{"formula": "Ni3In", "sg": "P63/mmc", "xc": "HLE17", "magnetic moment [Bohr magnetons per atom]": 0.04}
{"formula": "RhV", "sg": "No. 221", "case": "in the VCo lattice", "xc": "PBEsol+SOC", "magnetic moment [Bohr magnetons per atom]": 0.65}
{"formula": "SnMnNa2I6", "sg": "No. 146", "xc": "PBEsol+SOC", "magnetic moment [Bohr magnetons per atom]": 0.50}
{"formula": "Mn2MoO6", "sg": "No. 162", "xc": "PBEsol+SOC", "remark": "doubtful", "magnetic moment [Bohr magnetons per atom]": 0.46}
{"formula": "1T-vanadium(IV) telluride", "sg": "No. 164", "case": "sheared by +4.5% between the [1-100] and [11-20] axes", "xc": "TM", "magnetic moment [Bohr magnetons per atom]": 0.41}
{"formula": "Fr2MnI2Cl4", "sg": "I4/mmm", "case": "-0.5% biaxial strain in the (001) plane", "xc": "r2SCAN", "magnetic moment [Bohr magnetons per atom]": 0.33}
{"formula": "L12 Pd3Cr", "sg": "No. 221", "xc": "MVS", "remark": "not the ground state", "magnetic moment [Bohr magnetons per atom]": 0.84}
{"formula": "PtCo2Cu3", "sg": "P-6m2", "xc": "LDA (VWN)", "magnetic moment [Bohr magnetons per atom]": 0.54}
{"formula": "InMn2AgTe4", "sg": "No. 121", "xc": "PBEsol+U", "magnetic moment [Bohr magnetons per atom]": 0.00}
{"formula": "AlMn5", "sg": "No. 123", "xc": "r2SCAN", "remark": "doubtful", "magnetic moment [Bohr magnetons per atom]": 1.33}
{"formula": "GaInCr2O6", "sg": "No. 6", "xc": "WC", "magnetic moment [Bohr magnetons per atom]": 0.60}
{"formula": "AlCo7", "sg": "No. 225", "case": "+0.75% [001] uniaxial strain", "xc": "PBEsol+SOC", "magnetic moment [Bohr magnetons per atom]": 1.26}
{"formula": "CoNiZn2", "sg": "P4/mmm", "xc": "TM", "magnetic moment [Bohr magnetons per atom]": 0.30}
{"formula": "Ga2Cu3Dy", "sg": "No. 191", "xc": "r2SCAN", "magnetic moment [Bohr magnetons per atom]": 0.81}
{"formula": "L10 PtCo", "case": "-1.2% [110] uniaxial strain", "xc": "BLYP", "magnetic moment [Bohr magnetons per atom]": 1.13, "lab value": "unstrained PtCo (P4/mmm): net moment = 1.2 μB/atom"}
{"formula": "NiCoP", "sg": "No. 189", "case": "in the RhNiP lattice", "xc": "PBEsol", "magnetic moment [Bohr magnetons per atom]": 0.03}
{"formula": "InCrCu2O4", "sg": "No. 12", "xc": "mBEEF", "remark": "not the ground state", "magnetic moment [Bohr magnetons per atom]": 0.00}
{"formula": "FeCoO3", "sg": "No. 161", "xc": "HSE06", "magnetic moment [Bohr magnetons per atom]": 0.00}
{"formula": "V2HfS4Se2", "sg": "No. 164", "xc": "HSE06+D3(BJ)", "magnetic moment [Bohr magnetons per atom]": 0.22}
{"formula": "CoFe2", "sg": "No. 227", "case": "in the Fe2Pd lattice", "xc": "PBEsol", "magnetic moment [Bohr magnetons per atom]": 1.98}
{"formula": "Mg2Mn2Ti", "sg": "I4/mmm", "xc": "optB88-vdW", "remark": "doubtful", "magnetic moment [Bohr magnetons per atom]": 0.92}
{"formula": "VOBr", "sg": "Pmmn", "xc": "HSE06+D3(BJ)", "magnetic moment [Bohr magnetons per atom]": 0.67}
{"formula": "GeRu2O6", "sg": "No. 162", "xc": "PBEsol+SOC", "magnetic moment [Bohr magnetons per atom]": 0.20}
{"formula": "Cu2Ni3Co", "sg": "No. 156", "xc": "TASK", "magnetic moment [Bohr magnetons per atom]": 0.63}